Calculated properties

Bi2Sb2STe5 in C2/m by PBE+D3(BJ) -> formation energy -0.2 eV/atom
MoNbS4 in P-6m2, hexagonal by MS2 -> density of states within about 0.2 eV of the Fermi level 0.417 states/eV per atom
NiCoCu2 in P2/m, monoclinic by WC -> density of states within about 0.2 eV of the Fermi level 1.054 states/eV per atom, mean Fermi velocity 2.521 10⁵ m/s, spin polarisation near the Fermi level -64.25 %, largest spin moment on one atom 1.677 μB
cubic double perovskite ReCrSr2O6, under biaxial strain of +1% in the (001) plane by PBE (remark: doubtful) -> magnetic moment 0.1 μB/atom [expt.: ReCrSr2O6 (Fm-3m): saturation moment per atom = 0.129 μB (film, magnetometry)]